Simulation summary

Q: What does MACE-MPA-0 (machine-learned potential) give for NiAs-type NiTe (P6_3/mmc, No. 194)?
A: The cell volume per atom is 18.7 Å³/atom.
Measurements on it find a volume of 18.45 Å³/atom (diffraction).

Q: What does DFT-LDA give for a two-dimensional (2D) nanosheet of InSe (strained +2% along both in-plane axes) (remark: doubtful)?
A: The hole eff. mass (directional harmonic avg.) is 2.593 m₀.